First-principles data

BLYP gives a two-dimensional structure of bismuth telluroiodide (ε$_{biax}$ = +2% in plane) (remark: doubtful) an E$_{vac}$ − E$_{CBM}$ of 4.60 eV.
rev-vdW-DF2 predicts that TaWSe$_{4}$ in P$\bar{6}$m2 (in the unit cell of TaWS$_{4}$) has an average nearest-neighbor distance of 2.538 Å and an average distance from the Se site to its 3 nearest neighbors of 2.538 Å.
PBEsol0 gives LiFeS2O8 in C2/m a net spin moment of 0.42 Bohr magnetons per atom.
DFT (PBE) gives RuCo$_{4}$Si$_{10}$ in I4/mmm (+2% biaxial (001) strain at constant perpendicular cell length) a density of states within about 0.4 eV of the Fermi energy of 0.438 states/eV per atom, a strain energy of 11.35 meV/atom and a mean in-plane stress (negative in compression) of 6.457 GPa.
DFT (PBEsol) gives Sc$_{3}$In$_{2}$Al$_{3}$N$_{8}$ in Cm (Cm configuration, 50% heteroatomic pairs) an E − E(C2/m order, 33% unlike pairs) of 0.353 meV/atom.
Experiment gives SbNbO4 (Pna21) a band gap of 3.12 eV (powder). HSE06@PBE predicts that SbNbO$_{4}$ in Cmmm has a theoretical bandgap energy of 1.41 eV.
DFT (PBEsol) gives ordered Ta$_{0.5}$Nb$_{0.5}$P in Pc (+3% (001) biaxial strain) a longest center-to-vertex distance in the P coordination polyhedron of 2.574 Å and a lattice strain perpendicular to the (001) planes of -2.578 %.
DFT (PBE) gives NiCuAl$_{2}$ in P4/mmm (-3% (110) biaxial strain) (remark: without LO-TO splitting) a highest-frequency Γ mode without LO–TO splitting of 372 cm-1.
Measurements on InN (F-43m) find a highest zone-centre phonon of 457 cm⁻¹ (film, Raman scattering). PET-OMAD-S+D3(BJ) (machine-learned potential) gives indium nitride (remark: without LO-TO splitting) a highest-frequency Γ mode without LO–TO splitting of 571 cm-1.
WC gives Pt$_{2}$Ru$_{2}$GeSi$_{3}$ in Pm an average volume per atom of 14.5 Å^3/atom.
r2SCAN meta-GGA gives Ba2PbSnO6 in Fm-3m (at 6 GPa) a length of lattice vector a of 8.318 Å, a ρ$_{calc}$ of 8.038 g/cm3, an average nearest-neighbor distance of 2.225 Å and an average distance from the Pb site to its 6 nearest neighbors of 2.125 Å.
DFT (PBEsol) gives a sheet of SnSe2 (-1.5% biaxial strain in its plane) a valence band maximum below the vacuum level of 5.82 eV.
DFT (PBE) gives Co$_{2}$Pd in P$\bar{3}$m1 (+0.75% strain applied along the [0001] axis) a density of states within about 0.2 eV of the Fermi energy of 0.898 states/eV per atom, a Fermi velocity averaged over the Fermi surface of 3.639 10⁵ m/s, a spin polarization around the Fermi energy of -61.93 %, a maximum local spin moment of 1.804 Bohr magnetons, a strain energy of 0.572 meV/atom and an axial stress under uniaxial loading (tensile positive) of 2.146 GPa.
MACE-MPA-0 (machine-learned potential) predicts that GaAlBN$_{3}$ in P3m1 has a second-order elastic constant C$_{44}$ of 84.85 GPa, a Poisson's ratio (Voigt–Reuss–Hill average) of 0.369 and an empirical-model Hv of 8.633 GPa.
PET-OMat-S (machine-learned potential) predicts that EuAgBi in P6$_{3}$/mmc (+3% biaxial (0001) strain at constant perpendicular cell length) has a strain energy of 19.61 meV/atom and a mean in-plane stress (negative in compression) of 3.368 GPa.
In experiments on TiO2 (anatase, I41/amd), the electron mass is 1 m_e (single crystal). SCAN gives baddeleyite-type titanium dioxide (remark: doubtful) an electron band mass of 2.01 m_e.